BaAuAs2 [Cmcm, #63]
functional: r2SCAN+rVV10
C44: 24.1 GPa
C55: 23.3 GPa
C66: 32.1 GPa

Tl2HgUBr6 [P1]
functional: r2SCAN+U
formation energy from the elements: -1.19 eV/atom

Zr3SnB [Cmcm, #63]
functional: r2SCAN
L* (CIELAB colour): 73
redness (a*): 1
CIELAB b*: 1
CIELAB chroma C*: 2

BaSrFe4O8 [Imm2, #44]
functional: HSE06
calculated smallest direct gap: 4.60 eV

Ti5NbIr2 [P-4m2, #115]
functional: r2SCAN
remark: metallic, and in good metals electrons carry most of the heat
Pugh's ductility index (B/G): 3.56
longitudinal speed of sound: 5.23 km/s
v_t: 2.36 km/s
average elastic wave velocity v_m: 2.66 km/s
Debye characteristic temperature: 316 K
glass limit of κ_lat: 0.88 W/mK

Mn7Al12 [P-1, #2]
functional: r2SCAN
C24: -5.4 GPa
C25: 5.7 GPa
C26: 4.1 GPa
C34: -1.1 GPa
C35: 2.1 GPa
C36: 3.6 GPa

RbBeF3 [P212121, #19]
functional: r2SCAN
hole mass along the b-axis: 9.6 m₀
m_h* along a: 17 m₀
effective hole mass along the crystallographic c axis: 28 m₀

Y2InSbO7 [Imma, #74]
functional: r2SCAN
convex hull distance ΔE_hull: 0.0 meV per atom
cohesive energy E_c: 5.77 eV/atom
theoretical density: 6.18 g/cm³
E_form (SOC): -2.761 eV/atom

Mg(SCN)2·4H2O [P21/c]
functional: r2SCAN+rVV10
CBM effective mass: 0.84 m₀

TlScSnF6 [P3, #143]
functional: r2SCAN+SOC
spin-orbit-induced spin splitting in the valence band: 4 meV
magnitude of the conduction-band spin splitting: 150 meV

Eu5V3O7S6 [Pmmn, #59]
functional: r2SCAN
L* (CIELAB colour): 58
redness (a*): -1
CIELAB b*: -6
CIELAB chroma C*: 6

C7H6N4NiS2 [P21/c, #14]
functional: r2SCAN+rVV10
C46: -0.1 GPa

Co2Ta11Se8 [Pnnm]
functional: r2SCAN
bulk modulus of elasticity: 85.4 GPa

La5Ir2In [I4/mcm, #140]
functional: r2SCAN
ρλ along the worst axis: 36.2 ×10⁻¹⁶ Ω m²
transport spin polarisation: 4 %

EuCd2P2 [P-3m1]
functional: HSE06
calculated smallest direct gap: 0.93 eV
lab value: band gap 1.23 eV (4 K, infrared transmission edge)

Nb14WAl [P4/mmm]
functional: r2SCAN
cell volume per atom: 17.8 Å^3/atom